DFT results

With DFT (PBE), we obtain for cubic BaNbO3 a mean atomic volume of 14.1 Å^3/atom. As measured, it has a volume of 13.18 Å³/atom (diffraction).
With DFT (PBEsol), we obtain for tetragonal LaTaO4 (lanthanum tantalate) in P-4m2 a ρ_calc of 8.638 g/cm³, an average nearest-neighbor distance ⟨dNN⟩ of 2.156 angstrom, a lattice parameter along the a axis of 3.601 angstrom, a cell length c of 5.691 angstrom and an average of the 4 shortest interatomic distances from the La site of 2.284 angstrom.